Computed values

| compound | space group | method | calculated band gap [eV] | measured |
|---|---|---|---|---|
| tetragonal intermetallic Pt₆AuIn | P4/mmm, #123 | hybrid DFT (HSE06) | 0.0 | - |
| orthorhombic iron niobium oxide (FeNbO₄) | Pnc2, #30 | hybrid DFT (HSE06) | 3.6 | FeNbO4 (alloy, Pbcn): band gap = 2.08 eV (photoelectrochemical spectral response) |
| monoclinic barium cerium vanadium oxide (Ba₃CeV₂O₉) | C2, #5 | hybrid DFT (HSE06) | 2.7 | - |
| HfAg5 | C2/m | DFT (r2SCAN) | 0.0 | - |
| K2BH4 | P21/m | hybrid DFT (HSE06) | 0.0 | - |
| tetragonal europium chromium oxide (EuCrO₄) | I4₁/amd, #141 | hybrid DFT (HSE06) | 0.9 | - |
| LaPt2As2 | P4/nmm | DFT (r2SCAN) | 0.0 | - |
| monoclinic WOF₃ | C2/m, #12 | hybrid DFT (HSE06) | 0.7 | - |